Calculated properties

C32H28MnO10 (P-1, #2) was studied in r2SCAN+rVV10, where its mean atomic volume equals 10 Å^3/atom.

Nb2Ni2Sn (P42/mnm) was studied in r2SCAN meta-GGA, where its mean atomic volume equals 15 Å^3/atom.

As measured, CaNi4B (P6/mmm) has a volume of 12.68 Å³/atom (diffraction). CaNi4B (P6/mmm, #191) was studied in r2SCAN meta-GGA, where its mean atomic volume equals 12 Å^3/atom.

Within r2SCAN meta-GGA, Sr4Cu3Al (Pmm2, #25) is found to have a mean atomic volume of 30 Å^3/atom.

Ce2UPu3P6 (C2/m, #12) was studied in r2SCAN meta-GGA, where its mean atomic volume equals 24 Å^3/atom.

Within r2SCAN meta-GGA, Sr2Pt3ZnSb4 (P-4m2, #115) is found to have a mean atomic volume of 24 Å^3/atom.

Within r2SCAN+rVV10, SrCaAu2Bi2 (P-3m1, #164) is found to have a mean atomic volume of 28 Å^3/atom.

Sc3Pt (Cmcm, #63) was studied in r2SCAN meta-GGA, where its mean atomic volume equals 22 Å^3/atom.

Within r2SCAN meta-GGA, RhCu5Au4 (P4/mmm) is found to have a mean atomic volume of 14 Å^3/atom.

Within r2SCAN meta-GGA, Cr2MnPd9 (P4/mmm, #123) is found to have a mean atomic volume of 15 Å^3/atom.

Within r2SCAN+U, CsMnPO4 (Pna21, #33) is found to have a mean atomic volume of 18 Å^3/atom.

Within r2SCAN meta-GGA, La2NiRh3Sb4 (P-4m2) is found to have a mean atomic volume of 22 Å^3/atom.

Within r2SCAN meta-GGA, Ba4CuZn3 (Pmm2, #25) is found to have a mean atomic volume of 34 Å^3/atom.

Rh2CuZn (C2/m) was studied in r2SCAN meta-GGA, where its mean atomic volume equals 13 Å^3/atom.

C14H11CdClN4S (P-1, #2) was studied in r2SCAN+rVV10, where its mean atomic volume equals 11 Å^3/atom.

Within r2SCAN+rVV10, Tl2UTe2Br2 (P-1, #2) is found to have a mean atomic volume of 36 Å^3/atom.

C16H11F3N2O3 (P-1, #2) was studied in r2SCAN+rVV10, where its mean atomic volume equals 10 Å^3/atom.

Ni3PtSi2 (P4mm, #99) was studied in r2SCAN meta-GGA, where its mean atomic volume equals 12 Å^3/atom.

Within r2SCAN+rVV10, C13H10Cl5NO (P-1, #2) is found to have a mean atomic volume of 12 Å^3/atom.

TlAlSi3O8 (P-1, #2) was studied in r2SCAN meta-GGA, where its mean atomic volume equals 14 Å^3/atom.

Within r2SCAN meta-GGA, Ba2Mg2Zn (C2/c, #15) is found to have a mean atomic volume of 35 Å^3/atom.

K2Sr2USe6 (C2/m, #12) was studied in r2SCAN+rVV10, where its mean atomic volume equals 33 Å^3/atom.

Nb4InC2As (P-6m2, #187) was studied in r2SCAN meta-GGA, where its mean atomic volume equals 15 Å^3/atom.

TiNb6Pt (Amm2, #38) was studied in r2SCAN meta-GGA, where its mean atomic volume equals 17 Å^3/atom.

Within r2SCAN meta-GGA, CaCo9Si4 (I4/mcm) is found to have a mean atomic volume of 12 Å^3/atom.

Within r2SCAN meta-GGA, Cu6IrO8Cl (Fm-3m) is found to have a mean atomic volume of 12 Å^3/atom.

SrGeP2 (C2/c) was studied in r2SCAN meta-GGA, where its mean atomic volume equals 24 Å^3/atom.

Within r2SCAN meta-GGA, Ca2Pd4SnSi3 (P-4m2, #115) is found to have a mean atomic volume of 19 Å^3/atom.

Within r2SCAN meta-GGA, Li2Ba2CeS5 (C2/m, #12) is found to have a mean atomic volume of 25 Å^3/atom.

Within r2SCAN+rVV10, KTl2Sn2Br7 (Imm2, #44) is found to have a mean atomic volume of 38 Å^3/atom.

In the lab, KNaSnF6 (Pna21) shows a volume of 15.98 Å³/atom (diffraction). Within r2SCAN meta-GGA, KNaSnF6 (Pna21) is found to have a mean atomic volume of 16 Å^3/atom.

NdNiGe2 (Cmcm) was studied in r2SCAN meta-GGA, where its mean atomic volume equals 19 Å^3/atom.